{"compound": "Ge4MgO9", "space_group": "C2, no. 5", "method": "MACE-MPA-0 (machine-learned potential)", "cell volume per atom [A^3/atom]": 11.9}
{"compound": "Bi2Fr2Ga2O", "space_group": "C2/m, no. 12", "method": "AM05", "cell volume per atom [A^3/atom]": 33.3}
{"compound": "F6HPbTl", "space_group": "P1, no. 1", "method": "PBEsol", "remark": "doubtful", "cell volume per atom [A^3/atom]": 16.7}
{"compound": "B2NP", "space_group": "P-4m2, no. 115", "system": "+2.4% biaxial strain in the (001) plane", "method": "GFN1-xTB (tight binding)", "cell volume per atom [A^3/atom]": 9.2}
{"compound": "Al6NP5", "space_group": "P3m1", "method": "r²SCAN", "cell volume per atom [A^3/atom]": 18.8}
{"compound": "La3S4Sc", "space_group": "Pm-3m, no. 221", "method": "PBEsol", "cell volume per atom [A^3/atom]": 23.1}
{"compound": "MgCd3TeS2Se", "space_group": "Pm", "method": "PBEsol", "cell volume per atom [A^3/atom]": 27.3}
{"compound": "lithium zinc phosphide", "space_group": "Cmc2_1, no. 36", "method": "HSE06", "cell volume per atom [A^3/atom]": 15.2, "lab value": "LiZnP (F-43m): volume = 16.08 Å³/atom (diffraction)"}
{"compound": "Ge4P4Ru", "space_group": "P1, no. 1", "method": "vdW-DF3-opt2", "cell volume per atom [A^3/atom]": 18.2}
{"compound": "rock-salt strontium monoxide", "system": "+2.4% biaxial strain in the (110) plane", "method": "WC", "cell volume per atom [A^3/atom]": 17.4, "lab value": "unstrained SrO (Fm-3m): volume = 17.01 Å³/atom (diffraction)"}
{"compound": "Li4AuNI2", "space_group": "Immm", "method": "HSE06", "cell volume per atom [A^3/atom]": 21.2}
{"compound": "BrLiO2Sr2", "space_group": "R-3m, no. 166", "method": "SevenNet-l3i5 (machine-learned potential)", "cell volume per atom [A^3/atom]": 22.7}
{"compound": "cubic BAs", "space_group": "F-43m", "system": "-3% uniaxial strain along [001]", "method": "PBEsol", "cell volume per atom [A^3/atom]": 13.4, "lab value": "unstrained BAs (F-43m): volume = 13.63 Å³/atom (diffraction)"}
{"compound": "Au2BaP2", "space_group": "I4/mmm, no. 139", "method": "PBEsol", "cell volume per atom [A^3/atom]": 20.4}
{"compound": "Se4TaTe2Zr2", "space_group": "C2/m, no. 12", "method": "HSE06", "cell volume per atom [A^3/atom]": 28.8}
{"compound": "AsS3Sc4", "space_group": "I4/mmm, no. 139", "method": "HSE06", "cell volume per atom [A^3/atom]": 18.2}
{"compound": "Y2Ga2Al3As7", "space_group": "R3m", "method": "r²SCAN+D3(BJ)", "cell volume per atom [A^3/atom]": 25.3}
{"compound": "N3YZr2", "space_group": "I4/mmm, no. 139", "method": "r²SCAN+SOC", "cell volume per atom [A^3/atom]": 12.8}
{"compound": "delta-Sb2Te", "method": "r²SCAN+D3(BJ)", "cell volume per atom [A^3/atom]": 31.7}
{"compound": "PSiTa2", "space_group": "P4mm, no. 99", "method": "r²SCAN", "cell volume per atom [A^3/atom]": 15.5}
{"compound": "yttrium oxyselenide", "space_group": "I4/mmm, no. 139", "method": "PBEsol", "cell volume per atom [A^3/atom]": 17.2}
{"compound": "GaPd2Y", "space_group": "Fm-3m, no. 225", "method": "HSE06", "cell volume per atom [A^3/atom]": 17.9}
{"compound": "RhAs2", "space_group": "P21/c", "method": "r²SCAN", "cell volume per atom [A^3/atom]": 17.5}
{"compound": "Sr2IrSnN2", "space_group": "Pmmm", "method": "SCAN+rVV10", "cell volume per atom [A^3/atom]": 19.4}
{"compound": "Cs2TiF6", "space_group": "P-3m1", "method": "PBEsol", "cell volume per atom [A^3/atom]": 18.1, "lab value": "volume = 18.59 Å³/atom (295 K, diffraction)"}
{"compound": "In3GaAlAs5", "space_group": "R3m", "method": "PBEsol", "cell volume per atom [A^3/atom]": 26.0}
{"compound": "AlAsGa2InSb3", "space_group": "P1, no. 1", "method": "HSE06", "cell volume per atom [A^3/atom]": 28.8}
{"compound": "Al2GaN6Sc3", "space_group": "P3m1, no. 156", "method": "r²SCAN+D3(BJ)", "cell volume per atom [A^3/atom]": 12.4}
{"compound": "Ga2Al2N3As", "space_group": "Pmm2", "method": "optB88-vdW", "cell volume per atom [A^3/atom]": 13.9}
{"compound": "KLiNaSb", "space_group": "R3m, no. 160", "method": "LDA", "cell volume per atom [A^3/atom]": 30.0}
{"compound": "zinc carbodiimide", "space_group": "C2/m, no. 12", "method": "PBEsol", "remark": "doubtful: it relaxed to a cell whose proportions differ from the given one's by over 8%", "cell volume per atom [A^3/atom]": 10.5, "lab value": "ZnCN2 (I-42d): volume = 13.16 Å³/atom (293 K, diffraction)"}
{"compound": "In3LaSc2Te6", "space_group": "Cm, no. 8", "method": "r²SCAN", "cell volume per atom [A^3/atom]": 33.6}